Calculated properties

Rb₃MnF₇ [P4/mbm]; hybrid DFT (HSE06); volume 17.8 Å³/atom; vs experiment: volume = 17.35 Å³/atom (diffraction)
Ti₂NbPd [P4/mmm]; r2SCAN+rVV10; second-highest principal plasma energy divided by the highest 1; total solar absorptance of a smooth, flat surface 35 %; light transmittance τv of a layer of thickness 200 nm under daylight illumination 0.00 %; LSPR quality factor −ε′/ε″ (λ = 555 nm) 0.40; reflectance at 555 nm 63 %; polarization-dependent reflectance difference (555 nm) 14 points
scheelite-type zirconium orthogermanate; an optimally tuned hybrid with spin-orbit coupling; theoretical VBM–CBM gap 6.47 eV
SrMg2Zn3 [P6/mmm]; DFT (r2SCAN); formation energy from the elements -0.15 eV per atom
Cu₂Ge₃O₈ [C2/m]; r2SCAN+U; bulk modulus B0 166 GPa
Ag₃Al [R3]; DFT (r2SCAN); transport spin polarization (negative if minority spins dominate) 0.00 %; lowest intraband plasma frequency over all polarization directions 3.52 eV; largest plasma energy ħω_p along any direction 3.53 eV; electron mean free path–resistivity product λρ_0 29.1 10⁻¹⁶ Ω m²; ρλ along the best axis 29.1 10⁻¹⁶ Ω m²; ρλ figure of merit along the least favorable axis 29.2 10⁻¹⁶ Ω m²
(11-26)-oriented Bi₂AsSe surface [R-3m]; r2SCAN+rVV10; vacuum work function 4.35 eV
In₄Se₃ (tetraindium triselenide) [Pnnm], temperature: 600, carriers: electrons, doping: 19; DFT (r2SCAN); n-type power factor anisotropy at 600 K (AMSET, best-axis peak over worst-axis value at the same doping) 1.9; peak n-type ZT at 600 K with an assumed lattice thermal conductivity 0.30; deformation potential constant E1 for electrons 2.5 eV; ε∞ used in AMSET 13.0